[PBEsol] Rh4AlZn3 (Im-3m, #229): v_L (polycrystal) = 5.746 km/s, v_t (polycrystal) = 3.077 km/s, elastic Debye temperature θ_D = 433.6 K
[PBE] clausthalite (PbSe): v_L (polycrystal) = 3.226 km/s, v_t (polycrystal) = 1.837 km/s, elastic Debye temperature θ_D = 195.4 K [lab value: longitudinal speed of sound = 3220 m/s, or 3.22 km/s (NaCl type), transverse speed of sound = 1750 m/s (300 K, ultrasonic pulse-echo), Debye temperature = 138 K (200 K, calorimetric)]
[PBEsol] HfZrNi4Si4 (Cmmm, #65): v_L (polycrystal) = 6.315 km/s, v_t (polycrystal) = 3.388 km/s, elastic Debye temperature θ_D = 475.1 K
[PBEsol] NaGe3 (Pm-3m): v_L (polycrystal) = 3.906 km/s, v_t (polycrystal) = 1.878 km/s, elastic Debye temperature θ_D = 236.0 K
[PBEsol] Mg3CdTe4 (P-43m, #215): v_L (polycrystal) = 3.531 km/s, v_t (polycrystal) = 1.674 km/s, elastic Debye temperature θ_D = 173.8 K
[PBEsol] rock-salt NaH: v_L (polycrystal) = 5.951 km/s, v_t (polycrystal) = 3.752 km/s, elastic Debye temperature θ_D = 513.2 K
[PBEsol] diamond cubic Si (Fd-3m, #227): v_L (polycrystal) = 8.702 km/s, v_t (polycrystal) = 5.150 km/s, elastic Debye temperature θ_D = 624.9 K [lab value: longitudinal speed of sound = 9 km/s (cubic), transverse speed of sound = 5.33 km/s, Debye temperature = 640 K]
[PBEsol] B2 MoW: v_L (polycrystal) = 5.752 km/s, v_t (polycrystal) = 3.091 km/s, elastic Debye temperature θ_D = 411.9 K
[PBEsol] antifluorite Li2Se: v_L (polycrystal) = 4.927 km/s, v_t (polycrystal) = 3.027 km/s, elastic Debye temperature θ_D = 382.9 K
[PBEsol] Ta2VCN2 (Amm2, #38): v_L (polycrystal) = 6.875 km/s, v_t (polycrystal) = 3.892 km/s, elastic Debye temperature θ_D = 581.2 K
[PBEsol] Mg4Ag3AuSb4 (P-43m, #215): v_L (polycrystal) = 3.825 km/s, v_t (polycrystal) = 1.803 km/s, elastic Debye temperature θ_D = 213.9 K
[PET-OMAD-S (machine-learned potential)] PbS (Fm-3m, #225), fixed PbSe cell: v_L (polycrystal) = 3.075 km/s, v_t (polycrystal) = 1.759 km/s, elastic Debye temperature θ_D = 190.7 K [lab value: unstrained PbS (NaCl type, Fm-3m): transverse speed of sound = 1910 m/s, or 1.91 km/s; unstrained PbS (cubic, Fm-3m): longitudinal speed of sound = 4080 m/s (298 K); unstrained PbS (rock salt, Fm-3m): Debye temperature = 229 K (300 K)]
[PBEsol] SrCa3Te4 (Pm-3m, #221): v_L (polycrystal) = 3.953 km/s, v_t (polycrystal) = 2.305 km/s, elastic Debye temperature θ_D = 238.6 K
[PBEsol] Hf2VB6 (R-3m): v_L (polycrystal) = 7.830 km/s, v_t (polycrystal) = 4.986 km/s, elastic Debye temperature θ_D = 780.8 K
[PET-OMAD-S (machine-learned potential)] CsCl-type CoAl, pressure: 3 GPa: v_L (polycrystal) = 7.404 km/s, v_t (polycrystal) = 4.320 km/s, elastic Debye temperature θ_D = 640.3 K [lab value: CoAl (Pm-3m) at ambient pressure: Debye temperature = 630 K (calorimetric, adiabatic low-temperature calorimetry)]
[PBEsol] HfPtSi (F-43m, #216), (111) biaxial strain, ε = -0.75%: v_L (polycrystal) = 4.768 km/s, v_t (polycrystal) = 2.422 km/s, elastic Debye temperature θ_D = 306.7 K
[PBE] rock-salt MgS (Fm-3m, #225): v_L (polycrystal) = 7.398 km/s, v_t (polycrystal) = 4.453 km/s, elastic Debye temperature θ_D = 560.9 K
[PBEsol] CuPd3 (Pm-3m, #221): v_L (polycrystal) = 4.904 km/s, v_t (polycrystal) = 2.308 km/s, elastic Debye temperature θ_D = 322.3 K
[PBEsol] zinc-blende AlAs (F-43m, #216), (001) biaxial strain, ε = -0.75%: v_L (polycrystal) = 5.843 km/s, v_t (polycrystal) = 3.266 km/s, elastic Debye temperature θ_D = 382.5 K [lab value: unstrained AlAs (F-43m): longitudinal speed of sound = 5.7 km/s (approximate, derived from GaAs/AlAs superlattice line frequencies with elastic model, along growth axis, Raman folded acoustic phonons); unstrained AlAs (cubic, F-43m): Debye temperature = 417 K (300 K)]
[MACE-MPA-0 (machine-learned potential)] W3Ni (Pm-3m): v_L (polycrystal) = 4.716 km/s, v_t (polycrystal) = 2.073 km/s, elastic Debye temperature θ_D = 285.0 K
[MACE-MPA-0 (machine-learned potential)] zinc-blende CdS: v_L (polycrystal) = 3.926 km/s, v_t (polycrystal) = 1.764 km/s, elastic Debye temperature θ_D = 199.1 K [lab value: CdS (P63mc): longitudinal speed of sound = 4.5 km/s (300 K); CdS (hexagonal, point group 6mm, P63mc): transverse speed of sound = 1.8 km/s (single crystal, shear mode); CdS (wurtzite, P63mc): Debye temperature = 219 K (0 K)]
[PET-OMAD-S (machine-learned potential)] AuCu3-type LaTl3: v_L (polycrystal) = 2.544 km/s, v_t (polycrystal) = 1.298 km/s, elastic Debye temperature θ_D = 143.0 K
[PBEsol] zinc-blende AlSb, -1.5% uniaxial deformation along [110]: v_L (polycrystal) = 4.711 km/s, v_t (polycrystal) = 2.616 km/s, elastic Debye temperature θ_D = 282.5 K [lab value: unstrained AlSb (F-43m): longitudinal speed of sound = 4.85 km/s (298 K), transverse speed of sound = 2.84 km/s; unstrained AlSb (sphalerite, F-43m): Debye temperature = 295 K (300 K)]
[PBE] TiMo2B6 (R-3m, #166): v_L (polycrystal) = 9.037 km/s, v_t (polycrystal) = 5.348 km/s, elastic Debye temperature θ_D = 856.9 K
[optB88-vdW] Rb4I3Br (Pm-3m, #221): v_L (polycrystal) = 2.463 km/s, v_t (polycrystal) = 1.344 km/s, elastic Debye temperature θ_D = 123.2 K
[PBEsol] K2Te (Fm-3m), +2% biaxial strain in the (001) plane: v_L (polycrystal) = 2.950 km/s, v_t (polycrystal) = 1.644 km/s, elastic Debye temperature θ_D = 153.2 K
[PBEsol] antifluorite Na2Te, -3% uniaxial deformation along [001]: v_L (polycrystal) = 3.453 km/s, v_t (polycrystal) = 1.931 km/s, elastic Debye temperature θ_D = 202.9 K
[PET-OMAD-S (machine-learned potential)] WGe2Ru (Fm-3m): v_L (polycrystal) = 4.863 km/s, v_t (polycrystal) = 2.145 km/s, elastic Debye temperature θ_D = 296.9 K
[PBEsol] alpha-Sn (Fd-3m, #227), (001) biaxial strain, ε = +3%: v_L (polycrystal) = 3.423 km/s, v_t (polycrystal) = 1.944 km/s, elastic Debye temperature θ_D = 195.3 K [lab value: unstrained Sn (I41/amd): longitudinal speed of sound = 3.32 km/s (298 K), transverse speed of sound = 1.67 km/s (298 K); unstrained Sn (gray, Fd-3m): Debye temperature = 210 K]
[PET-OMAD-S (machine-learned potential)] C (Fd-3m), at 9 GPa: v_L (polycrystal) = 17.49 km/s, v_t (polycrystal) = 11.58 km/s, elastic Debye temperature θ_D = 2138 K [lab value: C (cubic, Fd-3m) at ambient pressure: longitudinal speed of sound = 18.2 km/s, transverse speed of sound = 12.31 km/s (298 K, quasi-isotropic); C (diamond, Fd-3m) at ambient pressure: Debye temperature = 2240 K (from elastic constants)]
[PBEsol] B3Sb2As (Imm2): v_L (polycrystal) = 6.423 km/s, v_t (polycrystal) = 4.037 km/s, elastic Debye temperature θ_D = 520.7 K
[PET-OMAD-S (machine-learned potential)] rock-salt SnTe: v_L (polycrystal) = 3.312 km/s, v_t (polycrystal) = 1.812 km/s, elastic Debye temperature θ_D = 191.5 K [lab value: longitudinal speed of sound = 3250 m/s (ultrasonic pulse echo), transverse speed of sound = 1838 m/s, Debye temperature = 132 K (cubic)]